Simulation summary

[SevenNet-0 (machine-learned potential)] NaScSSe (R3m, no. 160): average volume per atom = 22 A^3/atom
[HSE06+D3(BJ)] C6H11F6N2P (P21/c, no. 14), pressure: 2 GPa: average volume per atom = 9 A^3/atom [measured: C6H11F6N2P (P21/c) at ambient pressure: volume = 9.88 Å³/atom (173 K, diffraction)]
[HSE03] WNi3 (Pmmn): average volume per atom = 12 A^3/atom
[r²SCAN] Ru2CuAl6 (C2/m), at 5 GPa: average volume per atom = 13 A^3/atom
[MACE-MPA-0+D3(BJ) (machine-learned potential)] C3S8 (P-1, no. 2), pressure: 2 GPa: average volume per atom = 18 A^3/atom [measured: C3S8 (P-1) at ambient pressure: volume = 20.98 Å³/atom (diffraction)]
[EAM (force field)] W3Ta2TiAl2 (Pm, no. 6): average volume per atom = 18 A^3/atom
[PET-OMat-S (machine-learned potential)] ZrIrCo4 (F-43m, no. 216), +0.5% uniaxial strain parallel to [001]: average volume per atom = 13 A^3/atom
[r²SCAN+rVV10] W2Mo2SeTe7 (P3m1, no. 156): average volume per atom = 25 A^3/atom
[PBEsol] nickel disulfide (Pnnm, no. 58): average volume per atom = 14 A^3/atom [measured: NiS2 (Pa-3): volume = 15.33 Å³/atom (diffraction)]
[rev-vdW-DF2] carbon ditelluride (P42/mnm, no. 136), pressure: 8 GPa: average volume per atom = 22 A^3/atom
[LDA] carbon dioxide (P42/mnm, no. 136), pressure: 0.5 GPa: average volume per atom = 12 A^3/atom [measured: CO2 (Pa-3) at ambient pressure: volume = 14.82 Å³/atom (150 K, diffraction)]
[PBEsol+D3] carbon diselenide (P42/mnm, no. 136) (remark: doubtful: it relaxed to a cell whose proportions differ from the given one's by over 8%): average volume per atom = 28 A^3/atom
[PBEsol] NaLi2AcP2 (P-3m1, no. 164): average volume per atom = 20 A^3/atom
[PBEsol] Sr4Pd8Bi3Sb (Fmm2), -1.5% biaxial strain in the (010) plane: average volume per atom = 23 A^3/atom
[vdW-DF3-opt1] Zr2PtS6 (P-31m), +1% biaxial strain in the (0001) plane: average volume per atom = 22 A^3/atom
[PBEsol] YLuAl2O6 (P-3m1), +2% uniaxial strain along [1-100]: average volume per atom = 12 A^3/atom